Simulation summary

Ag-Pd-Sn compound AgPdSn (F4̄3m) / M06-SX / calculated band gap: 0.00 eV
Hf₂NiSi₂ (hafnium nickel silicide) (C2/m) / HSE12s / calculated band gap: 0.00 eV
PbCO₃ (R32), on the lattice of BaCO3 / GGA-PBEsol / calculated band gap: 2.76 eV; vs lab value: unstrained PbCO3 (Pnma): band gap 4.4 eV
Ti-W compound Ti₄W₅ (P3̄m1), -2% biaxial strain in the (10-10) plane / HSE / calculated band gap: 0.00 eV
Ba2Al2O5 (P4/mmm), at 5 GPa / HSE / calculated band gap: 2.68 eV
SnGeSSe₃ (P3m1) / HSE06+D3 / calculated band gap: 0.53 eV
Y-Sc-Zn-Al compound Y₂ScZn₆Al₆ (Fmmm), -2.4% uniaxial strain along [001] / HSE / calculated band gap: 0.00 eV
NbSnAs (niobium tin arsenide) (P4/nmm) / GGA-PBEsol / calculated band gap: 0.00 eV
InGa5P2Sb4 (P3m1) / WC / calculated band gap: 0.00 eV
Ir₂P₅O₁₂ (C2/m) / MS1 / calculated band gap: 0.00 eV
C6H4ClNO2 (P1) / DD-r²SCANH / calculated band gap: 5.83 eV
LaY3Ag4O4 (I4mm), +2% biaxial strain in the (100) plane / optPBE-vdW / calculated band gap: 0.00 eV
PdGe₃ (palladium germanide) (Pmmn) / r²SCAN / calculated band gap: 0.00 eV
Ir-Zn compound Ir₃Zn₄ (R3̄m) / r²SCAN / calculated band gap: 0.00 eV
Cd2Hg4S3Se3 (P3m1), +3.6% biaxial strain in the (0001) plane / r²SCAN0 / calculated band gap: 1.16 eV
LiScHf₂O₆ (lithium scandium hafnium oxide) (R3) / vdW-DF / calculated band gap: 4.58 eV
BiSeBr (P2₁/m) / HSE06+D3 / calculated band gap: 1.85 eV; vs lab value: BiSeBr (Pnma): optical gap 1.5 eV (light polarised E parallel to c)
ZrTe₂O₆ (P3̄m1) / evGW@r²SCAN / calculated band gap: 5.80 eV
Al₂Ga₂PAs₃ (F4̄3m) / r²SCAN / calculated band gap: 1.58 eV
TaIrSi (tantalum iridium silicide) (Pnma) / MS1 / calculated band gap: 0.00 eV
Rh-Cu-Al compound Rh₄CuAl₃ (R3̄m) / PBEsol+DMFT / calculated band gap: 0.00 eV
MgPbSn₂Se₄ (magnesium lead tin selenide) (P2/m) / SG4 / calculated band gap: 0.00 eV
Ca2Sb2O7 (P21) / HSE / calculated band gap: 2.08 eV; vs lab value: Ca2Sb2O7 (Imma): optical gap 4.5 eV (from a Tauc plot, at an unstated temperature, by diffuse reflectance, on a powder)
Cs₂NbVS₄ (cesium niobium vanadium sulfide) (P6̄m2) / r²SCAN / calculated band gap: 0.00 eV